Computed values

crystal & space group & case & theory & result & experiment \\
\hline
Cr$_{2}$ReOsB$_{2}$ & Fmm2, no. 42 & - & r²SCAN & net moment 0.00 μB per atom & - \\
BeGeN2 & Pna21 & - & HSE06 & energy of formation -0.69 eV per atom & - \\
ZrRh$_{7}$ & Fm$\bar{3}$m, no. 225 & - & r²SCAN & energy of formation -0.37 eV per atom & - \\
MgH6C2O6S2 & P-3 & orbitals: C H Mg O S & r²SCAN+rVV10 & calculated band gap of a free layer 5.44 eV & - \\
Cu$_{2}$GeO$_{5}$ & P$\bar{1}$, no. 2 & - & r²SCAN+rVV10 & net moment 0.00 μB per atom & - \\
Cs$_{3}$BiCl$_{6}$ & I4/m, no. 87 & - & r²SCAN+rVV10 & volume 38.3 Å³ per atom & Cs3BiCl6 (C2/c): volume = 36.04 Å³/atom (diffraction) \\
CuCrVO$_{5}$ & C2/c, no. 15 & - & r²SCAN & calculated band gap 1.07 eV & - \\
Sc₂CuRbTe₄ & Cmcm & - & GGA-PBE & volume 29.9 Å³ per atom & - \\
Nb3Co3N & Fd-3m & - & GGA-PBEsol & largest atomic moment 0.67 μB; magnetisation 0.13 T; size of the spin polarisation at Fermi level 10 %; lead of parallel spins over the best other order 9 meV per magnetic atom & - \\
wurtzite GaAs & P63mc & - & r²SCAN & volume 22.7 Å³ per atom & GaAs (F-43m): volume = 22.59 Å³/atom (diffraction) \\
CaGeB$_{3}$ & Cmmm, no. 65 & - & GGA-PBE & energy of formation -0.35 eV per atom & - \\
TlPt$_{2}$Se$_{3}$ & P$\bar{3}$m1, no. 164 & - & HSE06 & energy of formation -0.56 eV per atom & - \\
BaXeF8 & I-4 & - & r²SCAN, harmonic & lowest optical phonon at Γ (negative if imaginary) by r2SCAN 44 cm⁻¹; highest phonon at Γ without the LO shift by r2SCAN 512 cm⁻¹; lowest phonon among the waves that double the cell (negative if imaginary) by r2SCAN -27 cm⁻¹; most imaginary phonon (negative, or 0 if there is none) by r2SCAN -27 cm⁻¹; top of the phonon spectrum by r2SCAN 528 cm⁻¹ & - \\
CaIrO3-type NaMgF$_{3}$ & - & - & HSE06 & energy of formation -3.34 eV per atom & NaMgF3 (Pnma): formation enthalpy = -1716 kJ/mol (298 K) \\
NiMoF$_{6}$ & Fm$\bar{3}$m, no. 225 & - & r²SCAN & density 3.65 g/cm³; energy above competing phases 36 meV/atom; cohesive energy 4.44 eV/atom & - \\
PrOBr & P4/nmm, no. 129 & - & GGA-PBE & volume 24.7 Å³ per atom & volume = 20.59 Å³/atom (293 K, diffraction) \\
NdAgAs$_{2}$ & P4/nmm, no. 129 & - & GGA-PBE & energy of formation -0.77 eV per atom & - \\
Pb$_{2}$ZnWO$_{6}$ & Pmn2$_{1}$, no. 31 & - & an optimally tuned hybrid with spin-orbit coupling & calculated band gap 3.84 eV & - \\
MnPoBr$_{6}$ & C2, no. 5 & - & r²SCAN+U+rVV10 & volume 31.9 Å³ per atom & - \\
HfNBr & Pmmn, no. 59 & - & r²SCAN & energy of formation -1.91 eV per atom & - \\
KTaF6 & F-43m & - & HSE06 & calculated band gap 8.65 eV & - \\
Mo$_{3}$AsSe$_{3}$ & P6$_{3}$/m, no. 176 & - & GGA-PBE & energy of formation -0.41 eV per atom & - \\
CdGeN$_{2}$ & Pca2$_{1}$, no. 29 & - & an optimally tuned hybrid (PBE-based) & tuned share of exact exchange at short range 19.3 %; spread of the Wannier function that it's tuned on 1.55 Å² & - \\
V$_{3}$AsN & Cmcm, no. 63 & - & GGA-PBE & density 6.69 g/cm³; energy above competing phases 38 meV/atom; cohesive energy 5.64 eV/atom; states at Fermi level 0.96 per eV per atom & - \\